IrNi2Ge4 (R-3m)
functional: DFT-r2SCAN
cell volume per atom: 15.1 Å^3/atom

CuW3 (Immm)
functional: EAM (force field)
remark: doubtful: it relaxed to a cell whose proportions differ from the given one's by over 8%
cell volume per atom: 15.4 Å^3/atom

AgIn3 (Pmmn)
functional: DFT-PBEsol
cell volume per atom: 22.9 Å^3/atom

CoSn4 (Ccce)
functional: DFT-HSE06
cell volume per atom: 21.7 Å^3/atom

Mo4Co2NiRu (Pmm2)
functional: SevenNet-0 (machine-learned potential)
cell volume per atom: 13.5 Å^3/atom

InGaMgO4 (R3m)
functional: DFT-PBEsol
cell volume per atom: 11.7 Å^3/atom

UCo2Ni2In (P-4m2)
functional: SevenNet-0 (machine-learned potential)
cell volume per atom: 14.1 Å^3/atom

CsAgPtF6 (P312)
functional: PET-MAD-S 1.6 (machine-learned potential)
cell volume per atom: 21.4 Å^3/atom

Mg4Au3Sn (R-3m)
functional: MS-PBEl
cell volume per atom: 18.8 Å^3/atom

Cd2GeSe4 (Ama2)
functional: DFT-r2SCAN
cell volume per atom: 28.1 Å^3/atom

Ba8Cu3Au3Zn2 (P1)
functional: DFT-PBEsol
cell volume per atom: 32.0 Å^3/atom

tetragonal scheelite BiVO4 (I41/a), +1.6% biaxial strain in the (001) plane
functional: DFT-HSE06
cell volume per atom: 12.8 Å^3/atom
observed: unstrained BiVO4 (Pbcn): volume = 13.44 Å³/atom (diffraction)